K₂PdCl₄ in #123, Na_K defect, 1 in 8
functional: DFT (r2SCAN)
length of lattice vector a: 7.041 Å
c-axis lattice parameter: 4.035 Å
⟨d_NN⟩ (dopant site, 8-fold coordination): 3.098 Å
ΔV_atom/V_atom: -2.218 %

CsAgF3 in I4/mcm
functional: DFT (r2SCAN)
length of lattice vector a: 6.334 Å
c-axis lattice parameter: 8.722 Å
calculated density: 5.653 g/cm^3
avg. NN distance r_NN: 2.322 Å
average distance d_avg from Cs to the 12 nearest atoms: 3.141 Å
expt.: a = 6.489, c = 8.52 Å (tetragonal distorted perovskite)

In₂ScGaO₆ in #146, Hg_In defect (site 2 of 2), 1 in 8
functional: DFT-PBEsol
length of lattice vector a: 5.333 Å
c-axis lattice parameter: 14.20 Å
⟨d_NN⟩ (dopant site, 6-fold coordination): 2.310 Å
ΔV_atom/V_atom: 0.666 %

TaSiAs in P4/nmm, under +1% of biaxial strain in the (001) plane
functional: DFT-PBEsol
length of lattice vector a: 3.516 Å
c-axis lattice parameter: 7.810 Å
expt.: unstrained TaSiAs (P4/nmm): a = 3.499, c = 7.857 Å (diffraction)

ordered In₀.₂₅Ga₀.₇₅S in #156, As_S defect (site 2 of 4), 1 in 16
functional: r2SCAN+D3(BJ)
length of lattice vector a: 3.677 Å
c-axis lattice parameter: 15.42 Å
⟨d_NN⟩ (dopant site, 3-fold coordination): 2.383 Å
ΔV_atom/V_atom: 0.099 %

Mg₃SSeTe in #44, Cl_S defect, 1 in 5
functional: DFT (r2SCAN)
length of lattice vector a: 4.303 Å
lattice parameter b: 4.311 Å
c-axis lattice parameter: 17.86 Å
⟨d_NN⟩ (dopant site, 4-fold coordination): 2.690 Å
ΔV_atom/V_atom: 1.714 %

In₃NPAs in #156
functional: DFT (r2SCAN)
length of lattice vector a: 4.004 Å
c-axis lattice parameter: 9.942 Å

Sr₂ZnN₂ in #139, Sc_Sr defect, 1 in 10
functional: DFT (r2SCAN)
length of lattice vector a: 3.795 Å
c-axis lattice parameter: 12.68 Å
⟨d_NN⟩ (dopant site, 5-fold coordination): 2.379 Å
ΔV_atom/V_atom: -4.275 %

PbSnSSe in R3m
functional: DFT-PBE
length of lattice vector a: 4.258 Å
c-axis lattice parameter: 20.99 Å

PtNiGeSi in Pmn21, Ga substituting for Pt, 1 in 8
functional: DFT-PBEsol
length of lattice vector a: 3.515 Å
lattice parameter b: 5.555 Å
c-axis lattice parameter: 5.796 Å
⟨d_NN⟩ (dopant site, 10-fold coordination): 2.635 Å
ΔV_atom/V_atom: 0.497 %

zinc-blende GaN in F-43m
functional: DFT-PBEsol
length of lattice vector a: 4.497 Å
calculated density: 6.117 g/cm^3
avg. NN distance r_NN: 1.947 Å
average distance d_avg from N to the 4 nearest atoms: 1.947 Å
expt.: a = 4.5 Å (zincblende, 298 K), density = 6.095 g/cm³ (zincblende)

ordered SrZr₀.₅Ti₀.₅O₃ in #87, Ba_Sr defect, 1 in 6
functional: DFT (r2SCAN)
length of lattice vector a: 5.682 Å
c-axis lattice parameter: 8.122 Å
⟨d_NN⟩ (dopant site, 12-fold coordination): 2.881 Å
ΔV_atom/V_atom: 1.225 %

CdAl₂O₄ in #141, Cu_Cd defect, 1 in 4
functional: DFT-PBE
length of lattice vector a: 5.952 Å
c-axis lattice parameter: 8.379 Å
⟨d_NN⟩ (dopant site, 4-fold coordination): 2.013 Å
ΔV_atom/V_atom: -2.515 %

Ba₂Mn₂Bi₂O in #194, Ga_Mn defect, 8.33% Ga
functional: DFT-PBEsol
remark: not the ground state
length of lattice vector a: 4.737 Å
c-axis lattice parameter: 19.82 Å
average nearest-neighbor distance at the doped site: 1.987 Å
ΔV_atom/V_atom: -0.078 %

HfMoSi in #62, Al_Si defect, 25% Al
functional: DFT-PBEsol
length of lattice vector a: 6.952 Å
lattice parameter b: 3.455 Å
c-axis lattice parameter: 8.214 Å
⟨d_NN⟩ (dopant site, 9-fold coordination): 2.721 Å
ΔV_atom/V_atom: 1.701 %

Ga₅AlAs₆ in #156
functional: DFT-PBEsol
length of lattice vector a: 4.024 Å
c-axis lattice parameter: 19.69 Å